Simulation summary

We ran LDA on Sb2Se2BrCl (Cm, monoclinic) and found that its mean atomic volume is 27.3 A^3/atom.
We ran PBEsol on Zr2NbSb (Ama2, orthorhombic) and found that its mean atomic volume is 20.1 A^3/atom.
We ran rVV10 on elemental nitrogen (P63/mmc, hexagonal) (at 1 GPa) (remark: doubtful: two programs disagree under rVV10) and found that its mean atomic volume is 17.2 A^3/atom.
When baddeleyite titanium(IV) oxide is calculated with r2SCANh, the mean atomic volume is 9.6 A^3/atom. Measurements on it find a volume of 8.68 Å³/atom (diffraction).
When CaPdAl6 (P4/mmm, tetragonal) is calculated with GAM (remark: doubtful: it relaxed to a cell whose proportions differ from the given one's by over 8%), the mean atomic volume is 18.3 A^3/atom.
We ran PET-OMAD-S (machine-learned potential) on In4GaAs3Sb2 (R3m) (+1% biaxial strain in the (11-20) plane) and found that its mean atomic volume is 30.0 A^3/atom.
When In2Al3N4Sb (Cm, monoclinic) is calculated with r²SCAN, the mean atomic volume is 14.8 A^3/atom.
We ran PBEsol on Ra2LaSbO6 (R-3, rhombohedral) (-1.5% uniaxial strain along [11-20]) and found that its mean atomic volume is 16.3 A^3/atom.